L12-ordered CoPt3, uniaxial [001] strain of -1% by PBEsol => crystal density 19.12 g cm⁻³, average nearest-neighbour interatomic distance 2.699 Å, minimum first-shell coordination distance d_min of Co 2.699 Å, longest center-to-vertex distance in the Co coordination polyhedron 2.717 Å, average transverse strain 0.375 %
In4Al3N2As5 in R3m by r2SCAN => crystal density 5.069 g cm⁻³, average nearest-neighbour interatomic distance 2.347 Å, length of lattice vector a 3.951 Å, lattice constant c 68.53 Å, average first-shell bond length around the Al site 2.333 Å
CuVAl in I4mm, No. 107 by PBEsol => crystal density 6.019 g cm⁻³, average nearest-neighbour interatomic distance 2.574 Å, length of lattice vector a 2.701 Å, lattice constant c 10.70 Å, mean distance d_avg of the 12 nearest atoms from the Cu site 2.621 Å
cubic perovskite lanthanum cobaltate by r2SCAN => crystal density 7.365 g cm⁻³, average nearest-neighbour interatomic distance 2.064 Å, length of lattice vector a 3.813 Å, mean distance d_avg of the 6 nearest atoms from the Co site 1.906 Å [observed: a = 3.82 Å (diffraction); LaCoO3 (perovskite, R-3c): density = 7.3 g/cm³ (from unit-cell volume)]
Bi4Se3 in R-3m, No. 166 by r²SCAN+D3(BJ) => crystal density 8.255 g cm⁻³, average nearest-neighbour interatomic distance 2.941 Å, length of lattice vector a 4.261 Å, lattice constant c 82.36 Å, average first-shell bond length around the Bi site 2.989 Å
YCuCoGe2 in I-4m2 by PBEsol => crystal density 7.457 g cm⁻³, average nearest-neighbour interatomic distance 2.499 Å, length of lattice vector a 3.999 Å, lattice constant c 9.932 Å, mean distance d_avg of the 4 nearest atoms from the Cu site 2.351 Å
carbon bisulfide in P4_2/mnm, No. 136 by r²SCAN+D3(BJ) => crystal density 1.565 g cm⁻³, average nearest-neighbour interatomic distance 1.551 Å, length of lattice vector a 5.274 Å, lattice constant c 5.809 Å, average first-shell bond length around the S site 1.551 Å [observed: CS2 (phase not stated): density = 1.5539 g/cm³ (157.5 K)]
NiAgAl3 in Cm by PBEsol => crystal density 5.531 g cm⁻³, average nearest-neighbour interatomic distance 2.486 Å, length of lattice vector a 10.38 Å, b 2.759 Å, lattice constant c 6.558 Å, β (conventional cell) 127.7 degrees
YPt2Sn2 in I4/mmm by r2SCAN => crystal density 10.66 g cm⁻³, average nearest-neighbour interatomic distance 2.796 Å, length of lattice vector a 4.623 Å, lattice constant c 10.44 Å, mean distance d_avg of the 4 nearest atoms from the Pt site 2.624 Å
Co4SiGe in Pmc2_1, No. 26 by PBEsol => crystal density 8.729 g cm⁻³, average nearest-neighbour interatomic distance 2.305 Å, length of lattice vector a 3.713 Å, b 7.058 Å, lattice constant c 4.884 Å, mean distance d_avg of the 13 nearest atoms from the Co site 2.521 Å
CaAs in F-43m, No. 216 by r2SCAN => crystal density 2.526 g cm⁻³, average nearest-neighbour interatomic distance 2.907 Å, length of lattice vector a 6.712 Å, closest interatomic contact involving calcium 2.907 Å
InTlF6 in R-3 by r2SCAN => crystal density 5.993 g cm⁻³, average nearest-neighbour interatomic distance 2.095 Å, length of lattice vector a 5.241 Å, lattice constant c 15.14 Å, mean distance d_avg of the 6 nearest atoms from the In site 2.084 Å
MoZr2Se3Te3 in P3m1, No. 156 by r²SCAN+rVV10 => crystal density 6.281 g cm⁻³, average nearest-neighbour interatomic distance 2.730 Å, length of lattice vector a 3.748 Å, lattice constant c 19.52 Å, mean distance d_avg of the 6 nearest atoms from the Zr site 2.732 Å
Ga5Al3As8 in R3m, No. 160, R3m-ordered, unlike-pair fraction 25% by HSE06 => crystal density 4.674 g cm⁻³, average nearest-neighbour interatomic distance 2.456 Å, length of lattice vector a 4.014 Å, lattice constant c 78.60 Å
indium orthovanadate in I4_1/a, No. 88 by r2SCAN => crystal density 5.781 g cm⁻³, average nearest-neighbour interatomic distance 1.816 Å, length of lattice vector a 4.910 Å, lattice constant c 10.95 Å, mean distance d_avg of the 8 nearest atoms from the In site 2.285 Å [observed: InVO4 (phase not stated): density = 4.61 g/cm³ (crystalline phase)]
hexagonal close-packed palladium by r2SCAN => crystal density 11.74 g cm⁻³, average nearest-neighbour interatomic distance 2.742 Å, length of lattice vector a 2.742 Å, lattice constant c 4.622 Å, closest interatomic contact involving palladium 2.742 Å [observed: Pd (fcc, Fm-3m): density = 12.03 g/cm³ (298 K)]
carbon diselenide in Cmce, No. 64 by HSE06+D3 => crystal density 2.832 g cm⁻³, average nearest-neighbour interatomic distance 1.688 Å, length of lattice vector a 7.027 Å, b 5.978 Å, lattice constant c 9.489 Å, closest interatomic contact involving carbon 1.688 Å
CrCu2 in I4/mmm, No. 139 by PBEsol => crystal density 8.066 g cm⁻³, average nearest-neighbour interatomic distance 2.511 Å, length of lattice vector a 3.046 Å, lattice constant c 7.947 Å, mean distance d_avg of the 10 nearest atoms from the Cu site 2.549 Å
SiGe in R3m, No. 160 by HSE06 => crystal density 3.923 g cm⁻³, average nearest-neighbour interatomic distance 2.384 Å, length of lattice vector a 7.842 Å, lattice constant c 9.607 Å
HfSc2Cu in P4/mmm by PBEsol => crystal density 7.125 g cm⁻³, average nearest-neighbour interatomic distance 2.882 Å, length of lattice vector a 3.137 Å, lattice constant c 7.859 Å, mean distance d_avg of the 13 nearest atoms from the Sc site 3.055 Å
TaZrCN in R-3m by r2SCAN => crystal density 10.57 g cm⁻³, average nearest-neighbour interatomic distance 2.244 Å, length of lattice vector a 3.204 Å, lattice constant c 31.60 Å, mean distance d_avg of the 6 nearest atoms from the Zr site 2.307 Å
CrCu3 in I4/mmm by PBEsol => crystal density 8.380 g cm⁻³, average nearest-neighbour interatomic distance 2.551 Å, length of lattice vector a 3.697 Å, lattice constant c 7.034 Å, mean distance d_avg of the 12 nearest atoms from the Cu site 2.572 Å
Li2InGaSe2Te2 in P1, No. 1 by HSE06 => crystal density 4.542 g cm⁻³, average nearest-neighbour interatomic distance 2.528 Å, length of lattice vector a 7.388 Å, b 7.411 Å, lattice constant c 8.686 Å
Na2Sb2SeS3 in R-3m, No. 166 by HSE06 => crystal density 4.110 g cm⁻³, average nearest-neighbour interatomic distance 2.808 Å, length of lattice vector a 7.969 Å, lattice constant c 20.48 Å